First-principles data

With r2SCAN, we obtain for monoclinic TiPbP2O8 [C2/m, no. 12] (remark: doubtful) an orientationally averaged effective hole mass (harmonic average) of 2.201 m0.
Calculations on NpNi2Ge2 [P4/mmm] (+1.5% uniaxial strain along [001]) with PBEsol (remark: doubtful) yield an a-axis lattice constant of 3.932 Å, a c of 9.955 Å and a minimum first-shell coordination distance d_min of Ni of 2.327 Å.
Calculations on orthorhombic Al2Fe3 [Fdd2, no. 43] ((010) plane strained biaxially by -1.6%) with PBEsol yield a density of states N(E) averaged over approximately EF ± 0.2 eV of 0.788 states/eV per atom, a near-EF spin polarization of -31.61 %, a maximum spin magnetic moment on a single atom of 1.996 μ_B and an average of the two in-plane principal stresses (tension taken as positive) of -5.005 GPa.
With LDA, we obtain for half-Heusler LiInSn [F-43m] a theoretical band gap of 0.00 eV.
Calculations on trigonal Bi2ThLi2 [P-3m1, no. 164] with PBEsol yield a bulk elastic modulus of 39 GPa.
With GFN1-xTB (tight binding), we obtain for GeC [P3m1] (at 10 GPa) a volume of 11.8 Å³ per atom.
Calculations on cubic silane [I-43m, no. 217] with r²SCAN0 yield a theoretical band gap of 9.27 eV.
With PBEsol, we obtain for tetragonal Ti5VTa4 [P4/mmm, no. 123] a density of states N(E) averaged over approximately EF ± 0.2 eV of 1.897 states/eV per atom, a G_VRH of 24.08 GPa, a Young's modulus (Voigt–Reuss–Hill average) of 68.71 GPa, an elastic constant C11 of 178.2 GPa, an elastic constant C12 of 148.4 GPa and an elastic constant C13 of 143.7 GPa.
Calculations on monoclinic AgScCa2S4 [P2/m, no. 10] (+2.4% axial strain in the [100] direction) with HSE06 yield a volume of 21.4 Å³ per atom.
Calculations on BaSrAg2PSb [Imm2] with optPBE-vdW yield a theoretical band gap of 0.00 eV.
In the lab, CdO (Fm-3m) shows a volume of 12.94 Å³/atom (diffraction). With r2SCAN, we obtain for CdO [Fm-3m] a volume of 13.2 Å³ per atom.
Calculations on hexagonal Mo2Ti [P6_3/mmc, no. 194] with PET-OMat-S (machine-learned potential) yield an elastic constant C44 of 44.12 GPa, a polycrystalline Poisson's ratio ν (Hill average) of 0.372, a longitudinal wave speed cL in a polycrystal of 5.769 km s⁻¹, a transverse elastic wave velocity in the polycrystal of 2.604 km s⁻¹ and a Debye temperature from elastic constants of 340.7 K.
With v2-sregTM, we obtain for Pu4BiAs3 [Pm-3m] a density of states N(E) averaged over approximately EF ± 0.2 eV of 1.926 states/eV per atom, a near-EF spin polarization of 98.44 % and a maximum spin magnetic moment on a single atom of 4.962 μ_B.
Calculations on Zr4Cr2IrRh [P4/mmm] (on the lattice of Nb4Cr2IrRh) with PBEsol+SOC yield a magnetic moment of 0.10 Bohr magnetons per atom.
Calculations on CaS2C2O6F6 [R-3] (-1.2% biaxial strain in the (0001) plane) with HSE06+D3(BJ) yield a theoretical band gap of 8.67 eV.
With r2SCAN, we obtain for hexagonal CuSc2Ge3 [P-6m2, no. 187] a bulk elastic modulus of 90 GPa.
With PET-OMat-S (machine-learned potential), we obtain for In2TeS [Ima2] a volume of 30.7 Å³ per atom.
With GLLB-SC, we obtain for Ga5P3Se3 [Pmm2] a theoretical Eg^dir of 1.714 eV.
Calculations on NbMo3SSe7 [P3m1] with r²SCAN+rVV10 yield an a-axis lattice constant of 3.328 Å, a c of 25.87 Å, a ρ_calc of 6.462 g/cm^3, a mean distance to the closest neighbouring atom of 2.526 Å, a minimum first-shell coordination distance d_min of Nb of 2.571 Å and a d_max from Nb to its first coordination shell of 2.573 Å.
Calculations on triclinic V9S8 [P1, no. 1] with r2SCAN yield an a-axis lattice constant of 6.421 Å, a unit-cell parameter b of 6.460 Å, a c of 6.508 Å, a ρ_calc of 4.688 g/cm^3 and a mean distance to the closest neighbouring atom of 2.348 Å.
Calculations on monoclinic VTi3B4 [Cm, no. 8] with PBEsol yield a volume of 10.0 Å³ per atom.
When C14H10N4 (P-1) is measured, a = 6.359, b = 6.931, c = 7.068 Å (296 K, on the paper's own axes). With r²SCAN+D3(BJ), we obtain for C14H10N4 [P-1] an a-axis lattice constant of 6.291 Å, a unit-cell parameter b of 6.690 Å, a c of 7.016 Å, a ρ_calc of 1.481 g/cm^3 and a mean distance to the closest neighbouring atom of 1.163 Å.
Calculations on monoclinic InScY2Na4Se8 [C2/m, no. 12] with mBJ yield a theoretical Eg^dir of 1.530 eV.
Calculations on Ag2InAlS2TeSe [P1] with PBEsol yield an orientationally averaged effective hole mass (harmonic average) of 0.287 m0.